Computed values

r²SCAN run on Hf3N5Zr2 [R-3m], point defect V_Zr⁰, 30-atom supercell, elemental reference states (remark: doubtful) finished: E_f = 2.53 eV
GGA-PBE run on Pt2GeSi [Pmc21], Cu substituting for Pt (next to 4 Ge, 4 Pt and 2 Si), 1 in 16 finished: average DOS within approximately ±0.4 eV of the Fermi level = 0.272 states/eV per atom
GGA-PBEsol run on L12 Ir3Sc (111) [Pm-3m], 9.0 Å thick layer finished: avg. NN distance rNN = 2.710 Å, film thickness t from the outermost nuclear positions = 6.873 Å, closest atom–atom distance = 2.700 Å
GGA-PBEsol run on L12 NbZn3 (111), 4.5 Å thick layer finished: average DOS within approximately ±0.2 eV of the Fermi level = 0.886 states/eV per atom
LDA run on Cu2PdRh3 [P-62m] finished: total magnetic moment per atom = 0.00 μB per atom
GGA-PBEsol run on L12 Fe3Pt (111), 8.5 Å thick layer finished: surface energy per unit area = 2.25 J/m²
r²SCAN run on HZn2PO5 [P-1] (remark: doubtful: it includes the strain energy of another functional's geometry) finished: enthalpy of formation = -1.92 eV per atom
GGA-PBEsol run on fluorite-type Cl2Sr [Fm-3m] finished: calculated maximum bandgap in the neighbourhood of the Fermi energy = 5.118 eV, calculated energy separation between the highest filled and lowest empty states = 5.118 eV [observed: band gap = 7.5 eV (Cl K and L2)]